First-principles data

With PBEsol, we obtain for PtSiGe in Pmn2_1 a density of states within about 0.2 eV of the Fermi energy of 0.363 states/eV per atom.

With optB88-vdW, we obtain for Sr2In in I4/mmm an average volume per atom of 40.4 A^3/atom.

Calculations on MnTe2 in P-3m1 with HISS yield a calculated E_gap of 0.00 eV.

With r²SCAN+D3(BJ), we obtain for TaReS3Te in P3m1 (remark: doubtful) a ΔEf of -0.59 eV atom⁻¹.

With PET-OMAD-S (machine-learned potential), we obtain for Zr2TaRu6Zn3 in Cmmm a ΔEf of -0.31 eV atom⁻¹.

Calculations on ringwoodite (Mg2SiO4) with SevenNet-l3i5 (machine-learned potential) yield an average volume per atom of 9.7 A^3/atom. Experimentally, it has a volume of 9.36 Å³/atom (diffraction).

Calculations on ZrHfRu2 in Fm-3m with r2SCAN yield a density of states within about 0.2 eV of the Fermi energy of 0.187 states/eV per atom, a mean carrier speed at the Fermi energy of 4.615 10⁵ m/s, an unscreened plasma energy averaged over polarisation directions of 4.103 eV and a bulk resistivity × MFP, directional mean of 22.10 10⁻¹⁶ Ω m².

Calculations on NaVCl6 in R-3 with PET-OMAD-S (machine-learned potential) yield a G_Hill of 3.26 GPa, a modulus of elasticity (Hill average) of 8.40 GPa, an elastic stiffness coefficient c11 of 6.73 GPa, an elastic stiffness coefficient c12 of 2.81 GPa, an elastic stiffness coefficient c13 of 6.67 GPa and an elastic stiffness coefficient c33 of 30.57 GPa.

Calculations on PSF3 in Pmn21 with optPBE-vdW yield a CBM effective mass of 0.65 mₑ.

Calculations on RuLiZn2 in Fm-3m with PET-MAD-S 1.6 (machine-learned potential) yield a compression modulus of 118 GPa.

With PET-MAD-S 1.6 (machine-learned potential), we obtain for Sr3PbTe4 in Pmmm a ΔEf of -1.67 eV atom⁻¹.

With HSE06, we obtain for BaPb2N2 in P-3m1 (with the lattice vectors of BaCd2N2) a calculated Eg^dir of 0.855 eV.

With PBEsol, we obtain for YZrTaO6 in P4_2nm a CBM effective mass of 1.51 mₑ.

Calculations on 8H-ZnS (under 6 GPa) with r2SCAN yield a cell parameter a of 3.726 angstrom, a c lattice constant of 24.38 angstrom, a crystal density of 4.417 g/cc, a mean nearest-neighbor separation of 2.282 angstrom, a distance from sulfur to the closest atom in its first coordination shell of 2.281 angstrom and a maximum first-shell bond length around sulfur of 2.286 angstrom. When ZnS (8H, P63mc) at ambient pressure is measured, a = 3.82, c = 24.96 Å. When ZnS (α, P63mc) at ambient pressure is measured, the density is 3.98 g/cm³ (300 K).

Calculations on Mg2SnS3O in Cm with HSE06 yield a distance from tin to the closest atom in its first coordination shell of 2.183 angstrom and a maximum first-shell bond length around tin of 2.183 angstrom.

Calculations on Ti3C2N in P-3m1 (+0.8% strain applied along the [1-100] axis) with GFN1-xTB (tight binding) yield an E(ε) − E(0) of 0.675 meV atom⁻¹ and a uniaxial stress (tension positive) of 2.593 GPa.